DFT results

Calculations on alpha-cristobalite SiO₂ [P4₁2₁2, No. 92] with HSE06@PBE yield a calculated band gap of 7.3 eV. Measurements on SiO2 (amorphous, fused silica) find a band gap of 9.0 eV (298 K).
Calculations on half-Heusler ZrPdSn (under biaxial strain of +0.75% in the (111) plane) with GW (G0W0@PBE) yield a calculated band gap of 0.6 eV.
Calculations on CdO [Fm3̄m, No. 225] (at 3 GPa) with TPSS yield a calculated band gap of 0.0 eV. When CdO (Fm-3m) at ambient pressure is measured, the optical gap is 2.1 eV (mostly optical data, may exceed electronic gap).
Calculations on In2Cu [I4/mcm] (at 20 GPa) with PBE+D3(BJ) yield a calculated band gap of 0.0 eV.
With LDA, we obtain for Nb2Mo2SSe7 [P3m1] (-0.8% uniaxial strain along [1-100]) a calculated band gap of 0.0 eV.
Calculations on Sb₂MnFeO₆ [R3, No. 146] (+1% axial strain in the [0001] direction) with PBEsol yield a calculated band gap of 0.0 eV.
Calculations on Ge5SiN8 [I-4] with PBEsol yield a calculated band gap of 2.2 eV.
Calculations on an isolated sheet of BiGaS₃ with HSE06@PBE yield a calculated band gap of 2.5 eV.
With PBEsol, we obtain for CoCu3 [Cmmm] (+3% biaxial strain in the (001) plane) a calculated band gap of 0.0 eV.
Calculations on FePtNi₆ [Cmcm, No. 63] (under biaxial strain of +0.75% in the (010) plane) with PBE yield a calculated band gap of 0.0 eV.
With HSE06@PBE, we obtain for Li₃YBr₆ [Fm3̄m, No. 225] a calculated band gap of 4.0 eV.
With HSE06, we obtain for an isolated sheet of ZrSSe (in the PtSSe lattice) a calculated band gap of 1.0 eV.
With r2SCAN, we obtain for CsLi₃S₂ [P3̄m1, No. 164] (under biaxial strain of +2% in the (0001) plane) a calculated band gap of 3.0 eV.
With PW91, we obtain for TiSSe [P3m1] (on the lattice of ZrSSe) a calculated band gap of 0.2 eV.
Calculations on GaAl₂P₃ [P3m1, No. 156] with GW (G0W0@PBE) yield a calculated band gap of 2.3 eV.
With GW (G0W0@PBE), we obtain for rock-salt LiCl [Fm-3m] a calculated band gap of 9.1 eV. When it is measured, the band gap is 9.4 eV (NaCl structure).
Calculations on Sr₂HfSnO₆ [P4/mmm, No. 123] with HSE06@PBE yield a calculated band gap of 4.0 eV.
Calculations on LaBiAl2O6 [P-3m1] with PBEsol0 yield a calculated band gap of 3.9 eV.
With r²SCAN+rVV10, we obtain for CuAlO₂ [I4mm, No. 107] (at 8 GPa) a calculated band gap of 0.0 eV.
With GW (G0W0@PBE), we obtain for wurtzite MgO (under biaxial strain of -1% in the (101̄0) plane) a calculated band gap of 5.6 eV. In the lab, unstrained MgO (rock-salt, Fm-3m) shows a band gap of 7.8 eV (approximate).
Calculations on Sn2GeSiO8 [Pm] with HSE06@PBE yield a calculated band gap of 3.3 eV.
Calculations on SnPbZrNbO₆ [Imm2, No. 44] (+3% [100] uniaxial strain, lateral dimensions fixed) with optB88-vdW yield a calculated band gap of 0.0 eV.
With PBE, we obtain for Ga₃Al₅N₈ [P3m1, No. 156] (25% unlike-species pairs, P3m1 ordering) a calculated band gap of 3.0 eV.
Calculations on TaNbTiN3 [P-6m2] (+2% uniaxial strain along [11-20]) with PBEsol yield a calculated band gap of 0.0 eV.
Calculations on Zn₃SSeTe [P3m1, No. 156] (under biaxial strain of -0.75% in the (0001) plane) with HSE06@PBE yield a calculated band gap of 1.1 eV.
Calculations on LiTaO3 [P4/mbm] with PBEsol yield a calculated band gap of 2.4 eV. Experiment gives LiTaO3 (R3c) a band gap of 4.64 eV (optical absorption edge).
With r²SCANh, we obtain for Sc3AlN4 [Cmmm] a calculated band gap of 1.3 eV.
With PBE, we obtain for HfZr₃O₈ [Immm, No. 71] a calculated band gap of 3.6 eV.
With PBE, we obtain for Li2NbTaO6 [R3] a calculated band gap of 4.2 eV.
With r2SCAN, we obtain for MgCuO2 [P-6m2] (-1% biaxial strain in the (0001) plane) a calculated band gap of 0.0 eV.
Calculations on Sc₂GaAlO₆ [R3, No. 146] with r²SCANh yield a calculated band gap of 5.9 eV.
With PBE, we obtain for Mn3Ir [P63/mmc] (+3% uniaxial strain along [1-100]) a calculated band gap of 0.0 eV. When unstrained Mn3Ir (L12 (AuCu3 type), Pm-3m) is measured, the band gap is 0 eV (metallic, no gap).